With GW (G₀W₀@LDA), we obtain for rock-salt CaS (Fm-3m) a calculated minimum direct band gap of 5.106 eV. In experiments on CaS (Fm-3m), the smallest direct gap is 5.34 eV.